With DFT-PBEsol, we obtain for LiSn₂I₅ (C2, #5) (+2% uniaxial strain parallel to [100]) a calculated min. direct gap of 1.306 eV.
With DFT-PBEsol, we obtain for KBaBi (F4̄3m, #216) a Poisson's ratio (Hill) of 0.299, a longitudinal sound speed in the polycrystalline material of 2.602 km s⁻¹, an aggregate shear-wave velocity VS of 1.392 km s⁻¹ and a Debye temperature derived from elastic moduli of 128.3 K.
Calculations on Ni₈AgAu (P2/m, #10) with DFT-HSE06 (remark: doubtful: the cell isn't fully relaxed) yield a magnetic moment per atom of 0.72 μ_B/atom.
With DFT-r2SCAN, we obtain for ScAl₅N₆ (P3m1, #156) ((0001) biaxial strain, ε = -3%) a strain energy per atom of 28.23 meV atom⁻¹ and an average of the two in-plane principal stresses (tension taken as positive) of -14.09 GPa.
Calculations on CaPtAl (P4/nmm) with DFT-PBEsol yield a lowest ω_opt(Γ) (< 0 if imaginary) of 84.36 cm⁻¹, a phonon resistivity ρph perpendicular to c at T = 300 K of 10.31 μΩ cm, a phonon contribution to the c-axis resistivity at 300 K of 46.75 μΩ cm, an electron-phonon coupling parameter of 0.330 and an electron MFP at 300 K of 9.028 nm.
Experiment gives unstrained HfO2 (monoclinic, P21/c) a smallest direct gap of 5.61 eV (powder, 300 K, diffuse reflectance). Calculations on t-HfO₂ (+1.5% uniaxial strain parallel to [001]) with DD-RSH-CAM yield a calculated min. direct gap of 7.415 eV.
With DFT-r2SCAN, we obtain for CdTlGaSe₂Te₂ (C2, #5) (remark: doubtful) a mean electronic dielectric constant ε∞ of 8.959 and a static refractive index n(0) averaged over directions of 2.993.
With mBEEF, we obtain for Cs2MgCdBr6 (Fm-3m) a heat of formation of -1.69 eV per atom.
With DFT-r2SCAN, we obtain for LaOs₂B₂ (Fddd, #70) an intrinsic resistivity at 300 K of 38.7 μΩ cm.
With TM, we obtain for Mg₃AsClI₂ (Pm, #6) a heat of formation of -1.06 eV per atom.
With DFT-r2SCAN, we obtain for Cd3ZnS4 (P-43m) (at 6 GPa) a cell volume per atom of 22.1 Å³ per atom.
With DFT-HSE06, we obtain for Sr₃Fe₂O₅ (Immm, #71) a heat of formation of -2.32 eV per atom.